CsRbK4Te2H2 (No. 139), -4.5% uniaxial strain along [110]
functional: DFT (PBEsol)
lowest ω_opt(Γ) (< 0 if imaginary): -27.94 cm-1
direction-averaged optical dielectric constant: 4.112
polarization-averaged long-wavelength refractive index: 2.028

rock salt CaO
functional: hybrid DFT (HSE06)
theoretical smallest valence-to-conduction band gap at the same k-point: 5.740 eV
measured: smallest direct gap = 7.08 eV (assigned to Γ though others put the least direct gap at X, at an unstated temperature)

Ti2N2O (No. 139), on the lattice of Zr2N2O
functional: DFT-LDA
theoretical Eg: 0.67 eV

Sb2S2Te (No. 12)
functional: rev-vdW-DF2
formation energy from the elements: -0.21 eV atom⁻¹

MgRhZn (No. 107)
functional: hybrid DFT (HSE06)
density of states N(E) averaged over approximately EF ± 0.2 eV: 0.208 states/eV per atom
avg. Fermi velocity vF: 9.517 10⁵ m/s

Sr2K3TlO4 (No. 8)
functional: HSE12
remark: doubtful: it includes the strain energy of another functional's geometry
formation energy referenced to the R-3m phases of SrTl2O2 and SrK2O2: -97.41 meV/atom

Ga3Al2P2Sb3 (No. 160)
functional: DFT (r2SCAN)
formation energy from the elements: -0.32 eV atom⁻¹

KLuO2 (No. 194)
functional: WC
remark: doubtful: it includes the strain energy of another functional's geometry
formation energy from the elements: -2.95 eV atom⁻¹

VRuCuAu (Pmmm)
functional: DFT (r2SCAN)
remark: doubtful
magnetization M: 0.27 Bohr magnetons per atom

HgCdSTe (No. 160)
functional: DFT (r2SCAN)
remark: without LO-TO splitting
top zone-centre optical mode: 255 cm-1

CsYO2 (No. 194)
functional: DFT (r2SCAN)
V/N: 18.5 Å^3/atom

KIrSe2 (No. 166)
functional: DFT-LDA
hole conductivity effective mass (directional harmonic mean): 0.755 m₀

Ca4TeSeF4 (No. 65), +3% biaxial strain in the (001) plane
functional: DFT (PBEsol)
energy relative to the unstrained structure: 10.05 meV/atom
avg. in-plane stress (+ = tension): 2.852 GPa

Na2AgAuSe2 (No. 187)
functional: DFT (r2SCAN)
density of states N(E) averaged over approximately EF ± 0.2 eV: 0.031 states/eV per atom

GaAlNP (No. 156)
functional: DFT (r2SCAN)
remark: without LO-TO splitting
top zone-centre optical mode: 731 cm-1

Cu2MnSiSe4 (No. 121)
functional: DFT (PBEsol)
bulk modulus: 72 GPa